At the MACE-MPA-0 (machine-learned potential) level, PbB2SnO6 [R-3] (remark: without LO-TO splitting) shows a highest-frequency Γ mode without LO–TO splitting of 1156 cm-1. At the HSE06 level, InScCu4 [F-43m] (remark: without LO-TO splitting) shows a highest-frequency Γ mode without LO–TO splitting of 293 cm-1. According to SevenNet-l3i5 (machine-learned potential), K3LiO2 [Ibam] (remark: without LO-TO splitting) has a highest-frequency Γ mode without LO–TO splitting of 609 cm-1. At the PBEsol level, In2Al2NP3 [Amm2] ((001) plane strained biaxially by -4.5%, remaining dimensions unchanged) (remark: without LO-TO splitting) shows a highest-frequency Γ mode without LO–TO splitting of 655 cm-1. At the PBEsol level, P-Ti3AlC ((001) in-plane biaxial strain of +2.4%) (remark: without LO-TO splitting) shows a highest-frequency Γ mode without LO–TO splitting of 730 cm-1. According to r2SCAN, Pd9Mg2Cd [P-3m1] (remark: without LO-TO splitting) has a highest-frequency Γ mode without LO–TO splitting of 251 cm-1. At the r2SCAN level, Hf2GaBi3 [P-4m2] (remark: without LO-TO splitting) shows a highest-frequency Γ mode without LO–TO splitting of 167 cm-1. According to rVV10, C2HgN2S2 [P21/c] (fixed C2HgN2Se2 cell) (remark: without LO-TO splitting) has a highest-frequency Γ mode without LO–TO splitting of 2106 cm-1. When unstrained C2HgN2S2 (C2/m) is measured, the highest zone-centre phonon is 2112 cm⁻¹ (Raman spectroscopy). At the HSE06 level, BaPdAgGa [R3m] (remark: without LO-TO splitting) shows a highest-frequency Γ mode without LO–TO splitting of 165 cm-1. According to HISS, NiAs-type PtSn [P63/mmc] (+0.75% biaxial strain in the (0001) plane) (remark: without LO-TO splitting) has a highest-frequency Γ mode without LO–TO splitting of 201 cm-1. At the vdW-DF-cx level, silicon ditelluride (SiTe2) [Ibam] ((001) in-plane biaxial strain of +1.5%) (remark: without LO-TO splitting) shows a highest-frequency Γ mode without LO–TO splitting of 395 cm-1. At the r2SCAN level, VW2S4 [C2/m] (remark: without LO-TO splitting) shows a highest-frequency Γ mode without LO–TO splitting of 409 cm-1. At the PBEsol level, SrLaAg2Sb2 [P-3m1] (remark: without LO-TO splitting) shows a highest-frequency Γ mode without LO–TO splitting of 173 cm-1. According to r2SCAN, LaYTa2O8 [P2] ((001) in-plane biaxial strain of -1.2%) (remark: without LO-TO splitting) has a highest-frequency Γ mode without LO–TO splitting of 814 cm-1. According to PET-MAD-S 1.6 (machine-learned potential), Cu3TaS3Te [R3m] (remark: without LO-TO splitting) has a highest-frequency Γ mode without LO–TO splitting of 416 cm-1. According to LDA, CuGeSbTe [R3m] (+3.6% shear strain between [0001] and [11-20]) (remark: without LO-TO splitting) has a highest-frequency Γ mode without LO–TO splitting of 236 cm-1.